Crystal	Space group	System	experimental value	Functional	Remark	Result
Ba2Mg6In	C2/m, no. 12	La substituting for Ba, site fraction 1/8	-	HISS	-	density of states within about 0.4 eV of the Fermi energy 0.498 states/eV per atom
alpha′-CoFe	-	-	ordered moment = 3 μB (CuZn type, for Fe, ordered state)	r2SCAN+rVV10	-	density of states within about 0.4 eV of the Fermi energy 0.418 states/eV per atom; spin polarization near the Fermi level -36.58 %; largest atomic spin magnetic moment 3.084 μB
MgPtTe	F-43m, no. 216	-	-	WC	-	density of states within about 0.4 eV of the Fermi energy 0.181 states/eV per atom
MnFe6Ge	P-6m2	-	-	r2SCAN	-	density of states within about 0.4 eV of the Fermi energy 0.644 states/eV per atom; spin polarization near the Fermi level -48.41 %; largest atomic spin magnetic moment 3.836 μB
Y5C	R-3m, no. 166	-	-	BEEF-vdW	-	density of states within about 0.4 eV of the Fermi energy 1.251 states/eV per atom
InBP2	P3m1, no. 156	Ga substituting for In (site 1 of 2), site fraction 1/8	-	TASK	-	density of states within about 0.4 eV of the Fermi energy 0.058 states/eV per atom
Ca2Zn7Ga	P-4m2	-	-	LDA	-	density of states within about 0.4 eV of the Fermi energy 0.424 states/eV per atom
PtAg2Cu3	Pmmm, no. 47	Zn substituting for Ag, site fraction 1/12	-	HISS	-	density of states within about 0.4 eV of the Fermi energy 0.227 states/eV per atom
Mg2Ir2Al	Immm, no. 71	neutral Mg-site vacancy, cell size N_atoms = 30	-	r2SCAN	-	density of states within about 0.4 eV of the Fermi energy 0.412 states/eV per atom
Zr3AlC2 MAX phase	P63/mmc	O substituting for C, 6.25% O	-	r2SCAN-L	-	density of states within about 0.4 eV of the Fermi energy 0.294 states/eV per atom
Ba4ZrTaRu2O12	R-3m	-	-	PBEsol	-	density of states within about 0.4 eV of the Fermi energy 0.296 states/eV per atom; spin polarization near the Fermi level -62.54 %; ω_max(Γ) of the simulation cell 787.3 1/cm; largest atomic spin magnetic moment 0.872 μB
WV2O6	P42/mnm, no. 136	-	ordered moment = 0.9 μB (for V, neutron powder diffraction)	BLYP	-	density of states within about 0.4 eV of the Fermi energy 0.494 states/eV per atom; spin polarization near the Fermi level 82.97 %; largest atomic spin magnetic moment 1.695 μB
Ni15Sn4Sb	P4/mmm, no. 123	Bi substituting for Sn (site 1 of 2), 25% Bi doping	-	LDA	doubtful: the average over energy may be far from the value at the Fermi level itself, and can even change the other way	density of states within about 0.4 eV of the Fermi energy 0.651 states/eV per atom
Ni8Si	I4/mmm, no. 139	neutral Ni-site vacancy (next to 11 Ni and 1 Si), cell size N_atoms = 27	-	r2SCAN	-	density of states within about 0.4 eV of the Fermi energy 1.000 states/eV per atom; spin polarization near the Fermi level -56.37 %; total magnetic moment per cell 11.14 μB; largest atomic spin magnetic moment 0.584 μB
TaRuCu	I4mm	Pt substituting for Ru, 1 in 9	-	PBEsol	-	density of states within about 0.4 eV of the Fermi energy 0.631 states/eV per atom
Pd3MnS4	P42/m, no. 84	-	-	r2SCAN	-	density of states within about 0.4 eV of the Fermi energy 0.320 states/eV per atom; spin polarization near the Fermi level 32.33 %; largest atomic spin magnetic moment 4.213 μB
Zr2MoCu	Fm-3m, no. 225	-	-	vdW-DF3-opt2	-	density of states within about 0.4 eV of the Fermi energy 0.733 states/eV per atom
TaPtSe5	Cmcm, no. 63	-	-	LDA	-	density of states within about 0.4 eV of the Fermi energy 0.290 states/eV per atom
platinum ditelluride	P-3m1, no. 164	Ti substituting for Pt, 25% Ti doping	-	MGGAC	doubtful: the average over energy may be far from the value at the Fermi level itself, and can even change the other way	density of states within about 0.4 eV of the Fermi energy 0.258 states/eV per atom
Nb7Ru6B8	P6/m	Al substituting for B (6-fold site), 1 in 16	-	HSE06	-	density of states within about 0.4 eV of the Fermi energy 0.291 states/eV per atom
MoIrSi	Pnma, no. 62	Al substituting for Si, site fraction 1/8	-	r2SCAN	-	density of states within about 0.4 eV of the Fermi energy 0.644 states/eV per atom
WTiMo2Se7S	P1, no. 1	mid pair	-	rev-vdW-DF2	-	density of states within about 0.4 eV of the Fermi energy 0.359 states/eV per atom
inverse perovskite Sc3InN	-	-	-	PBEsol+SOC	-	density of states within about 0.4 eV of the Fermi energy 0.469 states/eV per atom
V8CdIr7	C2/m, no. 12	far configuration	-	r2SCAN+SOC	-	density of states within about 0.4 eV of the Fermi energy 0.876 states/eV per atom